At the r²SCAN+D3 level, AuSe (C2/m) shows a mean atomic volume of 23.6 Å3/atom. As measured, AuSe (C2/m) has a volume of 23.02 Å³/atom (diffraction).
According to RPBE, delafossite CuAlO2 (R-3m, #166) has a mean atomic volume of 10.5 Å3/atom. When CuAlO2 (R-3m) is measured, the volume is 10.04 Å³/atom (diffraction).
At the r²SCAN+rVV10 level, Ba3Tb2P4S16 (Pbcn) shows a mean atomic volume of 24.7 Å3/atom. Experimentally, it has a volume of 24.74 Å³/atom (293 K, diffraction).
At the HSE06 level, CuSO4·5H2O (P-1, #2) shows a mean atomic volume of 8.9 Å3/atom. As measured, it has a volume of 8.55 Å³/atom (295 K, diffraction).
According to optB86b-vdW, Ag2PdO2 (Immm) has a mean atomic volume of 13.6 Å3/atom. In the lab, Ag2PdO2 (Immm) shows a volume of 13.56 Å³/atom (diffraction).
According to PBE, Cs-I has a mean atomic volume of 116.7 Å3/atom. When it is measured, the volume is 110.45 Å³/atom (5 K, diffraction).
According to vdW-DF3-opt2, hcp Cd has a mean atomic volume of 21.8 Å3/atom. Measurements on Cd (P63/mmc) find a volume of 21.59 Å³/atom (diffraction).
At the r²SCANh level, the cesium mercury sulfide Cs2Hg3S4 (Ibam, #72) shows a mean atomic volume of 30.0 Å3/atom. As measured, it has a volume of 29.19 Å³/atom (293 K, diffraction).
At the HSE06 level, LaCuOSe (P4/nmm) shows a mean atomic volume of 18.2 Å3/atom. As measured, it has a volume of 18.19 Å³/atom (diffraction).
According to RPBE, KIO4 (I41/a) has a mean atomic volume of 21.2 Å3/atom. Measurements on it find a volume of 17.49 Å³/atom (diffraction).
According to HSEsol, gamma'-Bi2MoO6 has a mean atomic volume of 14.8 Å3/atom. Experiment gives Bi2MoO6 (Pca21) a volume of 13.64 Å³/atom (diffraction).
At the PBEsol level, columbite CoNb2O6 shows a mean atomic volume of 11.0 Å3/atom. As measured, it has a volume of 11.32 Å³/atom (diffraction).
At the HSEsol level, Cs5P5Se12 (P-4, #81) shows a mean atomic volume of 33.2 Å3/atom. Experiment gives it a volume of 33.46 Å³/atom (292 K, diffraction).
According to PBE0, C15 GdRh2 has a mean atomic volume of 17.6 Å3/atom.
According to vdW-DF-cx, zircon DyVO4 has a mean atomic volume of 13.2 Å3/atom. Measurements on it find a volume of 13.42 Å³/atom (diffraction).
At the PBEsol, at 300 K with vibrations, on the crystal relaxed again in that level, the zinc selenide ZnSe shows a mean atomic volume of 22.5 Å3/atom. When it is measured, the volume is 22.76 Å³/atom (diffraction).
At the r²SCAN level, Hg3AsS4Cl (P63mc) shows a mean atomic volume of 25.1 Å3/atom.
At the r²SCANh level, half-Heusler HfPdSn shows a mean atomic volume of 20.9 Å3/atom. As measured, HfPdSn (F-43m) has a volume of 20.83 Å³/atom (diffraction).
At the r²SCAN+rVV10 level, rutile-type IrO2 shows a mean atomic volume of 10.5 Å3/atom. Experiment gives it a volume of 10.68 Å³/atom (diffraction).
According to PBE0, the mercury chloride HgCl2 (Pnma, #62) (remark: it relaxed far from the starting structure) has a mean atomic volume of 32.5 Å3/atom. Measurements on HgCl2 (Pnma) find a volume of 27.37 Å³/atom (diffraction).
At the HSE06+D3 level, the thorium silicide Th3Si2 (P4/mbm, #127) shows a mean atomic volume of 24.4 Å3/atom. In the lab, it shows a volume of 25.50 Å³/atom (diffraction).
According to revPBE, V2AlC MAX phase has a mean atomic volume of 12.2 Å3/atom.
At the r²SCAN level, the barium niobium oxide Ba5Nb4O15 (P-3m1, #164) shows a mean atomic volume of 14.5 Å3/atom. In experiments on it, the volume is 14.28 Å³/atom (298 K, diffraction).
According to BLYP, filled skutterudite EuRu4Sb12 has a mean atomic volume of 26.1 Å3/atom.